Calculated properties

| compound | space group | system | theory | remark | result | experiment |
|---|---|---|---|---|---|---|
| Ni$_{3}$CoSi$_{4}$ | P2$_{1}$/m | - | r²SCAN | - | formation energy -0.47 eV/atom | - |
| PbS$_{2}$ | P-3m1 | - | AFQMC on cohesion (with the RPA's size correction) | - | cohesive energy by AFQMC 3.179 eV per atom; share of the cohesive energy that comes from correlation 67 % | - |
| Bi$_{2}$Sr$_{2}$Se$_{5}$ | P-3m1 | - | HSE | - | calculated least direct gap 1.24 eV; calculated band gap with spin-orbit coupling 0.59 eV | - |
| rock-salt BN | - | - | r²SCAN | - | bulk modulus 397 GPa | BN (4-coordinate): bulk modulus = 369 GPa |
| Zr2ON2 | C2/m | - | r²SCAN | - | bulk modulus 221 GPa | - |
| Ti$_{8}$O$_{13}$ | R-3 | - | DFT (HSE06) | - | band gap of the HSE06 run from which G0W0 starts 1.84 eV | - |
| MnSb4O12 | P1 | - | HSE | - | volume 11.8 Å³/atom | - |
| ZrTiMo | Imma | - | r²SCAN | - | volume 18.5 Å³/atom | - |
| VHfSi | P4/nmm | (110) facet | r²SCAN | - | work function 3.97 eV | - |
| ordered AlSb$_{0.5}$P$_{0.5}$ | I-42d | - | derived from diffusion Monte Carlo on cohesion (with LDA's fixed nodes) and from the RPA on formation and cohesion (on r2SCAN's orbitals) | - | shortfall of the RPA's cohesive energy 0.08 eV per atom | - |
| TbFeAl4 | Pmma | - | r²SCAN | 4f moments left out | largest atomic moment 1.37 μB; magnetisation 0.00 T; size of the spin polarisation at Fermi level 0.00 %; lead of parallel spins over the best other order -34.8 meV per magnetic atom | - |
| rock-salt ZrN | - | - | r²SCAN | - | shear modulus 157 GPa; Young's modulus 392 GPa | shear modulus = 153 GPa (rock salt, average shear modulus), Young's modulus = 500 GPa (cubic) |
| BaGe$_{2}$ | Pnma | - | r2SCANh | - | calculated band gap 1.19 eV | band gap = 1.0 eV (orthorhombic) |
| T1-Mo$_{5}$Si$_{3}$ | - | - | r²SCAN | - | shear modulus 131 GPa; Young's modulus 337 GPa | shear modulus = 126 GPa (single crystal, average of single-crystal elastic constants), Young's modulus = 323 GPa |
| Fe$_{3}$Ti$_{5}$ | P4/mmm | - | PBEsol+DMFT at 600 K with a fixed double counting, paramagnetic | - | paramagnet's gap by DMFT 0.0 eV; mass enhancement by DMFT 1.23; electronic heat capacity coefficient γ by DMFT, per formula unit 19.9 mJ/(mol K²); largest instantaneous local moment along one axis by DMFT 1.67 μB; paramagnet's largest lasting local moment along one axis by DMFT 0.20 μB | - |
| In$_{3}$CuSb$_{2}$Te$_{2}$ | P-4m2 | - | r2SCAN+rVV10 | - | density 5.84 g/cm³; energy above competing phases 13 meV/atom; cohesive energy 3.09 eV/atom | - |
| Ir$_{3}$Fe | Pm-3m | u: 6.8, j: 0.88, double counting: fixed, bands: r2scan, kelvin: 600 | r2SCAN+DMFT at 600 K with U = 6.8 eV, J = 0.88 eV and a fixed double counting, paramagnetic | - | paramagnet's gap by DMFT 0.0 eV; mass enhancement by DMFT 1.43; electronic heat capacity coefficient γ by DMFT, per formula unit 13.7 mJ/(mol K²); paramagnet's largest lasting local moment along one axis by DMFT 0.83 μB; largest instantaneous local moment along one axis by DMFT 2.07 μB | - |
| TiAuAl | P63/mmc | - | r²SCAN | - | largest atomic moment 0.81 μB; magnetisation 0.00 T; size of the spin polarisation at Fermi level 0.00 %; lead of parallel spins over the best other order -13 meV per magnetic atom | - |
| Zn$_{3}$Fe$_{13}$ | Amm2 | - | r²SCAN | - | largest atomic moment 2.87 μB; magnetisation 2.06 T; size of the spin polarisation at Fermi level 50 %; lead of parallel spins over the best other order 87 meV per magnetic atom | - |
| PbCaTe$_{2}$ | R-3m | - | r2SCAN+rVV10 | - | calculated band gap 1.87 eV | - |
| Ni$_{3}$Ti$_{5}$ | R-3m | - | r2SCAN+rVV10 | the magnetic order is undecided | largest atomic moment 0.44 μB; magnetisation 0.16 T; size of the spin polarisation at Fermi level 7 %; lead of parallel spins over the best other order 4 meV per magnetic atom | - |
| AlBa$_{4}$SbO$_{8}$ | Cmmm | - | r²SCAN | - | net magnetic moment 0.00 μB/atom | - |
| Fe$_{4}$Ba$_{4}$O$_{11}$ | Amm2 | - | r²SCAN | - | formation energy -2.28 eV/atom | - |
| pyrochlore In$_{2}$Ge$_{2}$O$_{7}$ | - | (211) facet | r²SCAN | - | ionization energy 6.12 eV | - |